DFT-PBE gives tetragonal ordered Cd0.2Zn0.8Se (I-4m2) (-2% strain applied along the [001] axis) a V/N of 24.6 Å3/atom.

In experiments on CdTe (P63mc), the band gap is 1.47 eV (film, UV-Vis absorption). DFT-r2SCAN gives wurtzite CdTe (P63mc) a computed energy gap of 1.21 eV.

PBE+D3(BJ) gives matlockite-type CaHBr (+2% biaxial strain in (001), no Poisson relaxation) (remark: without LO-TO splitting) a highest optical phonon frequency at Γ of 994 cm⁻¹.

DFT-PBE gives tetragonal Al3Ag (P4/mmm) (remark: without LO-TO splitting) a highest optical phonon frequency at Γ of 278 cm⁻¹.

DFT (LDA) gives tetragonal Ni3Pt3CoMn (P-4m2) (biaxial ε_∥ = -1.5%, (001) plane) a magnetic moment of 0.02 μ_B/atom.

PET-OMat-S (machine-learned potential) gives hexagonal Ni2Co2SiGe (P-6m2) (under an applied pressure of 8 GPa) a V/N of 10.9 Å3/atom.

RPBE gives monoclinic Pd5PtGe2Si (Pm) a mean density of states in a window of roughly ±0.2 eV centred on E_F of 0.221 states/eV per atom.

PET-MAD-S 1.6 (machine-learned potential) gives LiCuIBr (R3m) (remark: without LO-TO splitting) a highest optical phonon frequency at Γ of 348 cm⁻¹.

PBE+D3(BJ) gives monoclinic SbVBr8 (P2) (biaxial ε_∥ = -4.5%, (010) plane) a V/N of 29.1 Å3/atom.

DFT-PBEsol predicts that tetragonal PdPtFe2 (P4/mmm) (ferromagnetic configuration) has a magnetic moment of 1.61 μ_B/atom.

DFT (LDA) gives Pb3Sn (P-4m2) a mean density of states in a window of roughly ±0.2 eV centred on E_F of 0.228 states/eV per atom.

GFN1-xTB (tight binding) gives monoclinic ordered Ge0.25Si0.75 (Cm) a V/N of 22.5 Å3/atom.

GFN1-xTB (tight binding) gives trigonal ordered Ge0.2Si0.8C (P3m1) (+1% biaxial strain in (0001), no Poisson relaxation) a hole effective mass (harmonic mean over directions) of 0.968 m0, a strain-induced change in total energy of 3.546 meV per atom and an average in-plane stress (tensile positive) of 4.843 GPa.

DFT (LDA) gives monoclinic ordered Hf0.5Zr0.5Se2 (P21/m) a computed minimum direct band gap of 0.505 eV.

DFT-PBE gives rhombohedral MnLiPO4 (R-3) (remark: not the ground state) a ΔE_f of -2.08 eV atom⁻¹.

DFT (LDA) predicts that orthorhombic Ni3Fe3O8 (Imm2) (-1.6% strain applied along the [001] axis) (remark: doubtful) has a mean density of states in a window of roughly ±0.4 eV centred on E_F of 0.674 states/eV per atom, a spin polarization near the Fermi level of -67.36 % and a largest on-site spin moment of 3.246 μB.